DFT results

Calculations on Al1 N1 O4(100) surface in I4̄ (film 4.6 angstroms in thickness) with PBE0@PBE yield a VBM depth below vacuum of 9.41 eV.
Calculations on hexagonal-diamond Ge(101̄0) surface (film thickness: 17.3 Å, termination: H) with PBEsol yield a VBM depth below vacuum of 4.14 eV.
Calculations on Al2 Ba1 Te4(100) surface in I422 (film 16.9 angstroms in thickness) with PBEsol yield a VBM depth below vacuum of 5.40 eV.
Calculations on Ag2 Ba1 S4 Sn1(001) surface in I222 (film 12.5 angstroms in thickness) with PBE yield a VBM depth below vacuum of 4.98 eV.
Calculations on a (110) surface slab of O2 Ti1 (with a thickness of about 8 Å) with PBEsol yield a VBM depth below vacuum of 6.96 eV.
Calculations on a sheet of SnO in Pmn21 (1 layer) with rVV10 yield a VBM depth below vacuum of 5.55 eV. In experiments on SnO (P4/nmm), the ionisation energy is 4.65 eV (film, p-type, measured in air, photoelectron spectroscopy in air).
With PBE, we obtain for the (100) surface of MgZnF4 in Cmmm (13.4 Å film) a VBM depth below vacuum of 8.98 eV.
With r2SCAN+rVV10, we obtain for an isolated sheet of alpha-GeSe in Pnma (4 monolayers) a VBM depth below vacuum of 4.73 eV. In experiments on GeSe (orthorhombic layered, Pnma), the ionisation energy is 5.48 eV (XPS).
Calculations on an isolated sheet of S4 Sn1 Zr1 in P2/m (1L nanosheet) with HSE03 yield a VBM depth below vacuum of 7.05 eV.
Calculations on Se1 Si1 Zr1(100) surface in P4/nmm (film 7.2 angstroms in thickness) with SCAN yield a VBM depth below vacuum of 4.87 eV.
With HSE06@PBE, we obtain for the (11-20) surface of Ga2AlAs3 in P3m1 (8.1 Å film) a VBM depth below vacuum of 5.49 eV.
With PBE, we obtain for C4 Si3 Sn1(112̄0) surface in P3m1 (film 6.4 angstroms in thickness) a VBM depth below vacuum of 5.06 eV.
Calculations on a (111) surface slab of Rb2 S1 (ca. 9 Å thick, outermost rubidium exchanged for potassium) with r2SCAN yield a VBM depth below vacuum of 3.44 eV.
Calculations on rutile-type SiO₂(110) surface (film 11.9 angstroms in thickness) with HSE06@PBE yield a VBM depth below vacuum of 9.34 eV. Experimentally, SiO2 (amorphous) has an ionisation energy of 9.4 eV.
Calculations on a (101̄0) surface slab of Cd1 Se1 (ca. 8 Å thick, outermost selenium exchanged for tellurium) with PBE yield a VBM depth below vacuum of 5.10 eV.
Calculations on the (10-10) surface of ZnTe in P63mc (3.7 Å film) with LDA yield a VBM depth below vacuum of 5.68 eV. Experiment gives ZnTe (F-43m) an ionisation energy of 5.79 eV.
With SCAN, we obtain for the (100) surface of NbNO in I41md (5.9 Å film) a VBM depth below vacuum of 6.48 eV.
Calculations on an isolated sheet of Ga2 S1 Se1 in P6₃mc (4 monolayers) with PBE+D3(BJ) (remark: doubtful) yield a VBM depth below vacuum of 5.89 eV.
Calculations on an isolated sheet of S1 Se1 W1 in C2/m (2 monolayers) with LDA yield a VBM depth below vacuum of 5.34 eV.
With r2SCAN, we obtain for Mg1 Te3 Zn2(100) surface in Imm2 (film 6.5 angstroms in thickness) a VBM depth below vacuum of 5.61 eV.
Calculations on an isolated sheet of Ge2 Se1 Te1 in P2₁/m (2 monolayers) with HSE06@PBE yield a VBM depth below vacuum of 4.47 eV.
With PBE, we obtain for Cd2 S1 Te2 Zn1(010) surface in Cm (film 8.8 angstroms in thickness) a VBM depth below vacuum of 5.53 eV.
Calculations on a neutral Ge-on-As antisite in a sheet of GeAsSe (24-atom cell) with PBE+D3(BJ) yield a VBM depth below vacuum of 5.22 eV.
With PBE, we obtain for an isolated sheet of Hf1 Pt2 S8 Sn1 a VBM depth below vacuum of 6.26 eV.